First-principles data

monoclinic MoSSe (space group Cm), neutral molybdenum vacancy (next to 2 S and 4 Se), 24-atom cell, from the pure elements by MACE-MPA-0+D3(BJ) (machine-learned potential) => formation energy 4.3 eV
Ta3CrTe3Se5, two-dimensional crystal by r2SCAN meta-GGA (remark: doubtful: it includes the strain energy of another functional's geometry) => mixing enthalpy ΔH_mix with respect to Ta3CrSe8 and Ta3CrTe8 in the same 2D structure 41.85 meV per atom
alpha-bismuth(III) selenide, two-dimensional crystal, 2 layers by HSE06 hybrid DFT => calculated minimum direct band gap 0.949 eV [expt.: Bi2Se3 (tetradymite-type layered, R-3m): optical gap = 0.63 eV (few layers, film, 3 layers, optical absorption)]
orthorhombic ordered Hg0.4Zn0.6S0.8Se0.2 (space group Imm2), (010) facet, 4.0 Å film by HSE06 hybrid DFT => E_vac − E_VBM 5.8 eV
bismuth-I, (10-11) facet, 7.5 Å film by PET-OMat-S (machine-learned potential) => surface energy γ 0.3 J/m^2 [expt.: Bi (phase not stated): mean surface energy = 0.5 J/m² (513 K)]
orthorhombic arsenic (space group Cmce), two-dimensional crystal, 4 layers by PBE+D3(BJ) => density of states within about 0.2 eV of the Fermi energy 0.074 states/eV per atom
trigonal Hg3Zn3TeS2Se3 (space group P31m) by GGA-PBEsol => cell volume per atom 26 Å³ per atom
cubic aluminum arsenide, neutral arsenic-on-aluminum antisite, 32-atom cell, Al-rich by LAK (remark: doubtful: it includes the strain energy of another functional's geometry) => formation energy 4.0 eV
vanadium dioxide(R), (001) facet, 4.1 Å film by DFT-LDA => density of states within about 0.2 eV of the Fermi energy 0.634 states/eV per atom
cubic Fe7Ni (space group Im-3m), copper incorporated on the nickel sublattice, 1 in 4 by GGA-PBE => density of states within about 0.4 eV of the Fermi energy 0.943 states/eV per atom, spin polarization ratio near the Fermi energy -17.62 %, total magnetization of the cell 70.66 μ_B, largest local magnetic moment (spin contribution) 2.553 μ_B
trigonal NbSn3S6Se2 (space group P-3m1), bromine incorporated on the selenium sublattice, 1 in 6 by optB88-vdW => density of states within about 0.4 eV of the Fermi energy 0.292 states/eV per atom
TiNbCN (space group P4/mmm) by GGA-PBE => density of states within about 0.4 eV of the Fermi energy 0.383 states/eV per atom
α-silver difluoride by rev-vdW-DF2 => cell volume per atom 14 Å³ per atom [expt.: volume = 13.59 Å³/atom (diffraction)]
monoclinic indium(III) oxide (space group C2/m) by GGA-PBEsol => cell volume per atom 12 Å³ per atom [expt.: In2O3 (R-3c): volume = 12.61 Å³/atom (diffraction)]
cubic ordered CdTe0.75Se0.125S0.125 (space group F-43m) by GGA-PBEsol => electron effective mass 0.05 m₀
AgCuF4 (space group P21/c), sheet, 1 layer by PET-MAD-S 1.6+D3(BJ) (machine-learned potential) => formation energy -1.4 eV/atom
trigonal ordered PtSe1.5Te0.5 (space group P3m1) by DFT-LDA => density of states within about 0.4 eV of the Fermi energy 0.591 states/eV per atom
SbTaSe4 (space group Cm), sheet, 1 layer by DFT-LDA => density of states within about 0.2 eV of the Fermi energy 0.282 states/eV per atom
monoclinic Ge7C (space group C2/m) by DFT-LDA => density of states within about 0.4 eV of the Fermi energy 0.108 states/eV per atom
cubic tungsten (space group Im-3m), (110) facet, 8.9 Å film by GGA-PBEsol => density of states within about 0.2 eV of the Fermi energy 0.704 states/eV per atom
Hf2GeSi3 (space group C2), (100) surface, 8.8 Å film by GGA-PBE => density of states within about 0.2 eV of the Fermi energy 0.429 states/eV per atom
tiemannite (mercuric selenide), (110) facet, 15.5 Å film by GGA-PBEsol => electron affinity 5.2 eV
rhombohedral BiSbTe3 (space group R3m), two-dimensional crystal, 1 layer by HSE06@PBE => calculated band gap 1.2 eV
CoCuAl (space group I4mm), (100) surface, 4.3 Å film by GGA-PBE => mean nearest-neighbour distance 2.432 angstrom, distance between the top and bottom atomic planes of the slab 3.118 angstrom, shortest interatomic distance d_min 2.334 angstrom
MnP-type NiSi (space group Pnma), (001) surface, 5.6 Å film by vdW-DF-C09 => workfunction 4.2 eV [expt.: NiSi (Pnma): work function = 4.84 eV (approximate value)]
CdS (space group P63mc), (10-10) surface, 10.9 Å film by WC => calculated minimum direct band gap 1.266 eV [expt.: bulk CdS (sphalerite, F-43m): band gap = 2.4 eV]
AlB2-type magnesium diboride, aluminum incorporated on the boron sublattice, 1 in 16 by DFT-LDA => substitutional energy 2.7 eV
monoclinic ordered Ge0.5Si0.5O2 (space group Pc), neutral silicon-on-germanium antisite, 24-atom cell by HSE06@PBE => calculated largest energy gap near the Fermi level 6.152 eV, calculated energy gap between occupied and unoccupied states 6.152 eV
rhombohedral HfTaC2 (space group R-3m), (11-20) facet, 9.6 Å film by MACE-MPA-0 (machine-learned potential) => surface energy γ 3.0 J/m^2
monoclinic PtNiGe2 (space group P2_1/m), (010) facet, 5.4 Å film by GGA-PBE => workfunction 4.5 eV
L12 Ni3Pt (space group Pm-3m), (111) facet, 8.4 Å film by GGA-PBE => total magnetic moment per atom 0.6 Bohr magnetons per atom
monoclinic ordered Mg0.5Zn0.5Cl2 (space group C2/m), two-dimensional crystal, 1 layer by HSE06@PBE => E_vac − E_VBM 9.0 eV